{"compound": "monoclinic HfTa3Pd2Si4", "space_group": "Cm", "method": "BEEF-vdW", "DOS within ~0.4 eV of E_F [states/eV per atom]": 0.329, "enthalpy of mixing ΔH_mix from the Immm end members Hf2PdSi2 and Ta2PdSi2 [meV atom⁻¹]": -10.73}
{"compound": "beta-AgMgSb", "space_group": "P4/nmm", "method": "hybrid DFT (HSE06)", "DOS within ~0.4 eV of E_F [states/eV per atom]": 0.256}
{"compound": "orthorhombic ordered Hf0.5Zr0.5B2", "space_group": "Pmmm", "system": "1 + 1 superlattice", "method": "BEEF-vdW", "DOS within ~0.4 eV of E_F [states/eV per atom]": 0.100}
{"compound": "beta-tin Ge", "space_group": "I41/amd", "method": "HISS", "DOS within ~0.4 eV of E_F [states/eV per atom]": 0.325}
{"compound": "orthorhombic ordered SrAgP0.5Sb0.5", "space_group": "Amm2", "method": "rev-vdW-DF2", "DOS within ~0.4 eV of E_F [states/eV per atom]": 0.109}
{"compound": "cubic BaNbO3", "method": "AM05", "DOS within ~0.4 eV of E_F [states/eV per atom]": 0.247}
{"compound": "trigonal NbV2Au9", "space_group": "P-3m1", "method": "DFT (r2SCAN)", "DOS within ~0.4 eV of E_F [states/eV per atom]": 0.801, "spin polarization near the Fermi level [%]": 35.91, "frequency of the highest optical mode at Γ in the computed cell [cm-1]": 177.5, "highest spin moment of any atom [Bohr magnetons]": 2.852}
{"compound": "cubic Sr2TiRuO6", "space_group": "Fm-3m", "method": "TM", "DOS within ~0.4 eV of E_F [states/eV per atom]": 0.246, "spin polarization near the Fermi level [%]": -71.89, "highest spin moment of any atom [Bohr magnetons]": 1.374}
{"compound": "rhombohedral Pt6SnPb5", "space_group": "R32", "system": "-1.5% biaxial strain in the (0001) plane", "method": "DFT (r2SCAN)", "DOS within ~0.4 eV of E_F [states/eV per atom]": 0.426, "strain energy E_s [meV atom⁻¹]": 6.476, "avg. in-plane stress (+ = tension) [GPa]": -3.157}
{"compound": "hexagonal YPdIn", "space_group": "P-62m", "method": "r2SCAN+D3(BJ)", "DOS within ~0.4 eV of E_F [states/eV per atom]": 0.567}
{"compound": "hexagonal SnPtMo2S8", "space_group": "P-6m2", "method": "r2SCAN+D3(BJ)", "DOS within ~0.4 eV of E_F [states/eV per atom]": 0.238}
{"compound": "monoclinic Ba2AlTe4", "space_group": "P21/m", "method": "rev-vdW-DF2", "DOS within ~0.4 eV of E_F [states/eV per atom]": 0.114}
{"compound": "rhombohedral Cd2Cu5O7", "space_group": "R3m", "method": "hybrid DFT (HSE06)", "DOS within ~0.4 eV of E_F [states/eV per atom]": 0.566}
{"compound": "orthorhombic BaAg3Sn", "space_group": "Fmm2", "method": "optB88-vdW", "DOS within ~0.4 eV of E_F [states/eV per atom]": 0.440}
{"compound": "Sc3Ti3Ru2Al4", "space_group": "I4/mmm", "system": "+4.5% shear strain between [100] and [001]", "method": "DFT (PBEsol)", "DOS within ~0.4 eV of E_F [states/eV per atom]": 0.773, "strain energy E_s [meV atom⁻¹]": 8.483, "τ [GPa]": 3.738}
{"compound": "beta-Nb2N", "space_group": "P-31m", "method": "hybrid DFT (HSE06)", "DOS within ~0.4 eV of E_F [states/eV per atom]": 0.316}
{"compound": "D0c Pt3Al", "method": "r2SCAN-L", "DOS within ~0.4 eV of E_F [states/eV per atom]": 0.534}
{"compound": "monoclinic VNi", "space_group": "P2/m", "method": "DFT (PBEsol)", "remark": "doubtful: the cells may differ in a second way, such as a distortion that only some of them made, so their differences needn't come from the stated change", "DOS within ~0.4 eV of E_F [states/eV per atom]": 1.045, "frequency of the highest optical mode at Γ in the computed cell [cm-1]": 302.1}
{"compound": "Nb3MoS8", "space_group": "R3m", "system": "-3% biaxial strain in the (0001) plane", "method": "optB88-vdW", "DOS within ~0.4 eV of E_F [states/eV per atom]": 0.630}
{"compound": "monoclinic CaLa2Co2", "space_group": "P2/m", "method": "HSEsol", "remark": "doubtful: this method may have relaxed the cell to another structure than the given one", "DOS within ~0.4 eV of E_F [states/eV per atom]": 0.558}
{"compound": "Fe3Sn", "space_group": "Immm", "measured": "Fe3Sn (P63/mmc): ordered moment 2.2 μB (for Fe, saturation magnetisation)", "method": "MVS", "DOS within ~0.4 eV of E_F [states/eV per atom]": 0.761, "spin polarization near the Fermi level [%]": -58.77, "highest spin moment of any atom [Bohr magnetons]": 2.822}
{"compound": "Mo3SnS7Te", "space_group": "P3m1", "method": "HSE06+D3(BJ)", "DOS within ~0.4 eV of E_F [states/eV per atom]": 0.055, "G_VRH [GPa]": 34.85, "modulus of elasticity (Hill average) [GPa]": 88.84, "stiffness matrix element C11 [GPa]": 223.0, "stiffness matrix element C12 [GPa]": 62.44, "stiffness matrix element C13 [GPa]": 11.36}
{"compound": "monoclinic Na3EuBi2S6", "space_group": "C2/m", "method": "BEEF-vdW", "DOS within ~0.4 eV of E_F [states/eV per atom]": 0.735, "spin polarization near the Fermi level [%]": 71.25, "highest spin moment of any atom [Bohr magnetons]": 6.290}
{"compound": "orthorhombic Ti2Zr2BiSb", "space_group": "Cmcm", "method": "DFT (r2SCAN)", "DOS within ~0.4 eV of E_F [states/eV per atom]": 0.936, "frequency of the highest optical mode at Γ in the computed cell [cm-1]": 257.0}
{"compound": "delta-WN", "space_group": "P-6m2", "method": "vdW-DF3-opt2", "DOS within ~0.4 eV of E_F [states/eV per atom]": 0.532}
{"compound": "tetragonal Au3LiZn2", "space_group": "P4/mmm", "method": "DFT (PBEsol)", "DOS within ~0.4 eV of E_F [states/eV per atom]": 0.256}
{"compound": "orthorhombic W3Pt6CoCu2", "space_group": "Cmmm", "method": "hybrid DFT (HSE06)", "DOS within ~0.4 eV of E_F [states/eV per atom]": 0.362, "spin polarization near the Fermi level [%]": -8.18, "highest spin moment of any atom [Bohr magnetons]": 2.178, "enthalpy of mixing ΔH_mix from the P4/mmm end members WPt2Cu and WPt2Co [meV atom⁻¹]": 11.96}
{"compound": "L12 HfPt3", "method": "optB86b-vdW", "DOS within ~0.4 eV of E_F [states/eV per atom]": 0.142}
{"compound": "monoclinic Mg2CuAgAl2", "space_group": "C2/m", "method": "r2SCAN+rVV10", "DOS within ~0.4 eV of E_F [states/eV per atom]": 0.240, "enthalpy of mixing ΔH_mix from the Imma end members MgCuAl and MgAgAl [meV atom⁻¹]": 9.337}
{"compound": "orthorhombic SrPdAuSi2", "space_group": "F222", "method": "r2SCAN+SOC", "DOS within ~0.4 eV of E_F [states/eV per atom]": 0.416}
{"compound": "orthorhombic Ca3Mn2O5", "space_group": "Immm", "method": "DFT (r2SCAN)", "DOS within ~0.4 eV of E_F [states/eV per atom]": 0.128, "spin polarization near the Fermi level [%]": 3.40, "frequency of the highest optical mode at Γ in the computed cell [cm-1]": 637.4, "highest spin moment of any atom [Bohr magnetons]": 3.090}
{"compound": "cubic ordered Mo0.75W0.25", "space_group": "Pm-3n", "method": "r2SCAN+SOC", "DOS within ~0.4 eV of E_F [states/eV per atom]": 0.536}